DFT results

Q: What does HSE06 give for Si (silicon) (P6_122, no. 178)?
A: The computed E_g^dir is 2.45 eV.
In the lab, Si (Fd-3m) shows a smallest direct gap of 3.5 eV (approximate value).

Q: What does HSE06 give for K2SnO3 (potassium stannate) (Cmc2_1, no. 36)?
A: The computed E_g^dir is 3.99 eV.

Task: estimate the PBE result for CoVAsO6 (P4_2nm, no. 102).
Answer: computed E_g^dir 0.44 eV

Task: estimate the HSE06 result for CsVN2 (C2/c).
Answer: computed E_g^dir 1.93 eV

Q: What does HSE06 give for CaCO3 (calcium carbonate) (R32, no. 155)?
A: The computed E_g^dir is 7.43 eV.

Q: What does r2SCAN+U+rVV10 give for MnTiBr5 (P2/c, no. 13)?
A: The computed E_g^dir is 1.53 eV.

Task: estimate the HSE06 result for BiMgS2Br (C2/m).
Answer: computed E_g^dir 3.14 eV

Q: What does HSE06 give for MgAlH4(BH4) (P2, no. 3)?
A: The computed E_g^dir is 4.91 eV.

Q: What does r2SCAN+rVV10 give for Ne2Tl2Ca7O8 (P-3m1, no. 164)?
A: The computed E_g^dir is 2.65 eV.

Q: What does HSE06 give for BaSrRhH5 (P4/nmm, no. 129)?
A: The computed E_g^dir is 0.90 eV.

Q: What does HSE06 give for CuIn5Te8 (P-42m)?
A: The computed E_g^dir is 1.09 eV.
In the lab, CuIn5Te8 (alloy, I-42m) shows a band gap of 0.94 eV (UV-vis absorption).

Q: What does HSE06 give for In2HfCl6 (Fm-3m, no. 225)?
A: The computed E_g^dir is 4.27 eV.

Q: What does HSE06 give for γ-lithium nitride?
A: The computed E_g^dir is 5.87 eV, the ρ is 1.92 g/cm³ and the formation energy with respect to competing phases is 138 meV/atom.
Experimentally, Li3N (P6/mmm) has a density of 1.28 g/cm³.

Q: What does r2SCAN+U give for Cs7Mn2F11 (I4/mmm)?
A: The computed E_g^dir is 4.44 eV.

Q: What does HSE06 give for SrCaSi2N4 (Pc)?
A: The computed E_g^dir is 5.00 eV.

Task: estimate the HSE06 result for Hg2HfF8 (Cc, no. 9).
Answer: computed E_g^dir 4.52 eV, computed E_g (with SOC) 4.25 eV, ρ 8.29 g/cm³ and formation energy with respect to competing phases 42 meV/atom

Q: What does HSE06 give for K2CuGaP2 (P4_2/m, no. 84)?
A: The computed E_g^dir is 2.25 eV and the ρ is 2.94 g/cm³.

Q: What does HSE06 give for Bi2AuO2I3 (Cmme, no. 67)?
A: The computed E_g^dir is 0.57 eV.

Task: estimate the r2SCAN result for SrCa(CO3)2 (P2_1/m, no. 11).
Answer: computed E_g^dir 5.57 eV

Q: What does HSE06 give for Rb2US4 (I4/mmm, no. 139)?
A: The computed E_g^dir is 1.38 eV.

Task: estimate the HSE06 result for K3BF6 (Fm-3m, no. 225).
Answer: computed E_g^dir 8.61 eV, ρ 2.86 g/cm³ and formation energy with respect to competing phases 342 meV/atom

Task: estimate the HSE06 result for NiVO3 (C2/m).
Answer: computed E_g^dir 3.82 eV

Q: What does HSE06 give for Tl3BSe3 (P2_1/m, no. 11)?
A: The computed E_g^dir is 1.80 eV.

Q: What does HSE06 give for AcNbO4 (I41/a)?
A: The computed E_g^dir is 6.06 eV.